Computed values

PBEsol gives InGaAsSb (space group No. 59) (at the lattice parameters of InAlAsSb) a computed band gap of 0.00 eV. rev-vdW-DF2 predicts that Mn2NiO8 (space group P-3) (spins parallel) has a total magnetic moment per atom of 0.18 μB/atom. EV93 gives Fe2AgGa3 (space group No. 123) (NSP calculation) a computed band gap of 0.00 eV. HSE06 predicts that Hf6CoSe2 (space group No. 189) has a min. optical phonon freq. at Γ (imag. as negative) of 89.96 1/cm. HSE06 predicts that Ba4GeTeIBr (space group No. 10) has a computed band gap of 0.50 eV. PBEsol predicts that ZrTe (space group No. 187) has an incompressibility of 105 GPa. LDA gives Mo3Ru2 (space group No. 166) (remark: doubtful: it includes the strain energy of another functional's geometry) a heat of formation of 0.24 eV atom⁻¹. CAM-B3LYP predicts that famatinite-type In3GaAs4 (space group I-42m) (-1.5% uniaxial strain along [001]) has a computed band gap of 2.57 eV. Measurements on unstrained In0.75Ga0.25As (alloy, F-43m) find a band gap of 0.57 eV (12 K, band-to-band photoluminescence peak).